C5H5NICl (P21/m): theory against experiment

Volume
- measured: 14.63 Å³/atom (295 K, diffraction)
- calculated, r2SCAN+D3(BJ)-ATM+SOC: 14.09 Å³/atom
- calculated, r2SCAN+rVV10: 13.84 Å³/atom
- calculated, r2SCAN+D3(BJ)-ATM: 14.09 Å³/atom
- calculated, rVV10: 13.86 Å³/atom
- calculated, HSE06+D3: 14.49 Å³/atom
- calculated, r2SCAN+D4: 14.12 Å³/atom
- calculated, PET-MAD-S 1.6+D3(BJ) (machine-learned potential): 14.05 Å³/atom
- calculated, r2SCAN+D3(BJ): 13.98 Å³/atom
- calculated, PET-OMAD-S+D3(BJ) (machine-learned potential): 13.12 Å³/atom